When the (010) surface of Ge1 Ni1 Pd1 Si1 in Pmc2_1 (17.7 Å thin film) is calculated with DFT-PBE, the electronic density of states near the Fermi level (within about 0.2 eV) is 0.375 states/eV per atom.
We ran DFT-r2SCAN on the (11-20) surface of C2 Si1 Ta1 in R3m (8.0 Å thin film) and found that its electronic density of states near the Fermi level (within about 0.2 eV) is 0.217 states/eV per atom.
We ran DFT-PBE on the (001) surface of PdSi in P213 (7.3 Å film) and found that its electronic density of states near the Fermi level (within about 0.2 eV) is 0.339 states/eV per atom.
We ran DFT-r2SCAN on Ir1 Ru1 in P-3m1 and found that its electronic density of states near the Fermi level (within about 0.2 eV) is 0.812 states/eV per atom.
We ran DFT-PBEsol on CeTe in Fm-3m and found that its electronic density of states near the Fermi level (within about 0.2 eV) is 3.831 states/eV per atom, its Fermi velocity averaged over the Fermi surface is 1.000 10⁵ m/s, its electron spin polarization in an energy window around E_F is 73.97 % and its highest spin magnetic moment among all atomic sites is 0.777 μB. In experiments on it, the ordered moment is 0.3 μB (for Ce).
When the (001) surface of Au1 Cu1 Sn2 in Pnnm (4.4 Å thin film) is calculated with DFT-PBE, the electronic density of states near the Fermi level (within about 0.2 eV) is 0.569 states/eV per atom.
When a (10-11) film of zirconium (approx. thickness 10 Å, Y instead of the outermost Zr) is calculated with revPBE, the electronic density of states near the Fermi level (within about 0.2 eV) is 1.326 states/eV per atom.
When Nb1 W1 in Cmmm is calculated with DFT-PBE, the electronic density of states near the Fermi level (within about 0.2 eV) is 0.610 states/eV per atom and the Fermi velocity averaged over the Fermi surface is 7.654 10⁵ m/s.
We ran LDA (VWN) on a sheet of Hf3S3Te2Se in P31m (2 layers) and found that its electronic density of states near the Fermi level (within about 0.2 eV) is 0.123 states/eV per atom.
When the (010) surface of Au1 Pd1 Sn8 in C222 (17.6 Å thin film) is calculated with DFT-PBEsol (remark: doubtful), the electronic density of states near the Fermi level (within about 0.2 eV) is 0.457 states/eV per atom.
We ran DFT-PBE on the (100) surface of As1 Ga1 Hf1 Ni2 in I4mm (5.7 Å thin film) and found that its electronic density of states near the Fermi level (within about 0.2 eV) is 0.600 states/eV per atom.
When the (100) surface of Hf2 Pd1 in I4/mmm (4.9 Å thin film) is calculated with BLYP, the electronic density of states near the Fermi level (within about 0.2 eV) is 0.970 states/eV per atom.
When a sheet of 1T-TaS2 in P-3m1 (1 layer) is calculated with rev-vdW-DF2, the electronic density of states near the Fermi level (within about 0.2 eV) is 0.503 states/eV per atom.
When monoclinic Cr3Te4 is calculated with DFT-PBE, the electronic density of states near the Fermi level (within about 0.2 eV) is 0.335 states/eV per atom, the electron spin polarization in an energy window around E_F is 89.06 % and the highest spin magnetic moment among all atomic sites is 3.376 μB. In the lab, it shows an ordered moment of 2.68 μB (monoclinic, single crystal, for Cr, 3 K, field-dependent magnetization M(H)).
When a (010) film of TiNbO4 (about 10 Å thick ({110} on the underlying tetragonal axes), with S for the outermost O) is calculated with PW91, the electronic density of states near the Fermi level (within about 0.2 eV) is 0.538 states/eV per atom.
We ran RPBE on the (110) surface of Hg1 Sr1 in Pm-3m (8.5 Å thin film) and found that its electronic density of states near the Fermi level (within about 0.2 eV) is 0.620 states/eV per atom.
We ran DFT (LDA) on a (100) film of GeTe (about 12 Å thick, with Cd for the outermost Ge) and found that its electronic density of states near the Fermi level (within about 0.2 eV) is 0.295 states/eV per atom.
We ran DFT (LDA) on the (110) surface of rock-salt TiN in Fm-3m (7.4 Å film) and found that its electronic density of states near the Fermi level (within about 0.2 eV) is 0.510 states/eV per atom.
We ran DFT-r2SCAN on Ag2 Ni3 Sn2 in C2/m and found that its electronic density of states near the Fermi level (within about 0.2 eV) is 0.598 states/eV per atom.
When a (001) film of Co (about 10 Å thick) is calculated with DFT-r2SCAN, the electronic density of states near the Fermi level (within about 0.2 eV) is 0.699 states/eV per atom, the electron spin polarization in an energy window around E_F is -60.59 % and the highest spin magnetic moment among all atomic sites is 2.006 μB.
When the (001) surface of monoclinic cobalt diantimonide in P2_1/c (11.5 Å thin film) is calculated with DFT-r2SCAN, the electronic density of states near the Fermi level (within about 0.2 eV) is 0.403 states/eV per atom.
When a (001) film of Au1 Ga1 (approx. thickness 13 Å, Sn instead of the outermost Ga) is calculated with DFT-PBEsol, the electronic density of states near the Fermi level (within about 0.2 eV) is 0.428 states/eV per atom.
We ran r²SCAN+D3(BJ)-ATM on rhombohedral vanadium trioxide (remark: doubtful) and found that its electronic density of states near the Fermi level (within about 0.2 eV) is 0.595 states/eV per atom.
When Ti1 W4 in C2/m is calculated with DFT-PBE, the electronic density of states near the Fermi level (within about 0.2 eV) is 0.635 states/eV per atom.
We ran DFT (LDA) on the (010) surface of Al5 In1 in C2/m (18.2 Å thin film) (remark: doubtful) and found that its electronic density of states near the Fermi level (within about 0.2 eV) is 0.420 states/eV per atom.
When a (110) film of Au2 Ca1 Cd1 (approx. thickness 7 Å, In instead of the outermost Ca) is calculated with DFT-r2SCAN (remark: doubtful), the electronic density of states near the Fermi level (within about 0.2 eV) is 0.292 states/eV per atom.
We ran DFT-PBE on the (100) surface of Ag2 Cu1 Sn1 in Pmmn (9.4 Å thin film) and found that its electronic density of states near the Fermi level (within about 0.2 eV) is 0.297 states/eV per atom.
We ran DFT-r2SCAN on CoCuAl in F-43m and found that its electronic density of states near the Fermi level (within about 0.2 eV) is 1.182 states/eV per atom, its Fermi velocity averaged over the Fermi surface is 2.731 10⁵ m/s, its electron spin polarization in an energy window around E_F is -65.63 % and its highest spin magnetic moment among all atomic sites is 1.592 μB.
We ran AM05 on the (10-10) surface of anti-NiAs-type niobium mononitride (10.3 Å thin film) and found that its electronic density of states near the Fermi level (within about 0.2 eV) is 0.513 states/eV per atom.
When C2 Ta1 Ti1 in R-3m is calculated with DFT-PBE, the electronic density of states near the Fermi level (within about 0.2 eV) is 0.304 states/eV per atom and the Fermi velocity averaged over the Fermi surface is 6.633 10⁵ m/s.
We ran DFT-r2SCAN on the (010) surface of molybdenum diphosphide in Cmc2_1 (22.3 Å thin film) and found that its electronic density of states near the Fermi level (within about 0.2 eV) is 0.195 states/eV per atom.
When the (010) surface of marcasite iron ditelluride in Pnnm (12.5 Å thin film) is calculated with DFT (LDA) (remark: doubtful), the electronic density of states near the Fermi level (within about 0.2 eV) is 0.867 states/eV per atom.